DFT results

ZnTiO3 (zinc metatitanate) [Pm-3m], at 3 GPa by PBE → lattice parameter a 3.822 angstrom, crystallographic density D_x 4.797 g/cm^3, mean nearest-neighbor separation 2.069 angstrom, average distance from the Zn site to its 12 nearest neighbors 2.702 angstrom; vs observed: ZnTiO3 (R-3) at ambient pressure: density = 5.16 g/cm³
AgCu3In2 [Amm2], +1.2% biaxial strain in the (001) plane by PBEsol → lattice parameter a 4.636 angstrom, unit-cell edge length b 4.660 angstrom, c 8.753 angstrom, crystallographic density D_x 9.276 g/cm^3, mean nearest-neighbor separation 2.670 angstrom, shortest bond length from Ag to its first coordination sphere 2.636 angstrom
MoW3S8 [Imm2], -1.6% biaxial strain in the (001) plane by PBE+D3(BJ) → lattice parameter a 3.102 angstrom, unit-cell edge length b 23.84 angstrom, c 5.484 angstrom, crystallographic density D_x 7.402 g/cm^3, mean nearest-neighbor separation 2.395 angstrom, shortest bond length from Mo to its first coordination sphere 2.391 angstrom
Y2PCl3 [P4/mmm], +3% uniaxial strain along [110] by PBEsol → lattice parameter a 5.521 angstrom, c 5.227 angstrom, crystallographic density D_x 3.288 g/cm^3, mean nearest-neighbor separation 2.662 angstrom, shortest bond length from Y to its first coordination sphere 2.613 angstrom, maximum distance from Y to its first-shell neighbors 2.760 angstrom
Al4C2Ge [R3m] by rev-vdW-DF2 → lattice parameter a 3.224 angstrom, c 33.93 angstrom, crystallographic density D_x 3.337 g/cm^3, mean nearest-neighbor separation 2.137 angstrom
wurtzite zinc sulphide, -3% uniaxial strain along [1-100] by PBE → lattice parameter a 3.772 angstrom, c 6.338 angstrom, crystallographic density D_x 4.058 g/cm^3, mean nearest-neighbor separation 2.337 angstrom, shortest bond length from Zn to its first coordination sphere 2.337 angstrom, maximum distance from Zn to its first-shell neighbors 2.357 angstrom; vs observed: unstrained ZnS (P63mc): a = 3.823 Å (298 K, powder X-ray diffraction); unstrained ZnS (wurtzite 2H, P63mc): density = 4.09 g/cm³ (X-ray density)
zinc-blende AlAs [F-43m] by PBE → lattice parameter a 5.732 angstrom, crystallographic density D_x 3.594 g/cm^3, mean nearest-neighbor separation 2.482 angstrom, shortest Al nearest-neighbor distance 2.482 angstrom; vs observed: a = 5.661 Å (zincblende, 298 K), density = 3.76 g/cm³ (zincblende)
ScAlN2 [P4/mmm], +0.8% biaxial strain in the (110) plane by PBEsol → lattice parameter a 3.042 angstrom, c 4.350 angstrom, crystallographic density D_x 4.125 g/cm^3, mean nearest-neighbor separation 2.137 angstrom, shortest bond length from Sc to its first coordination sphere 2.137 angstrom, maximum distance from Sc to its first-shell neighbors 2.175 angstrom